RbSmMo2O8 (Pbcn): calculated and measured properties

Volume. Calculations give 16.72 Å³/atom with r2SCAN. In the lab it is 16.21 Å³/atom (300 K, diffraction) and 16.46 Å³/atom (300 K, diffraction).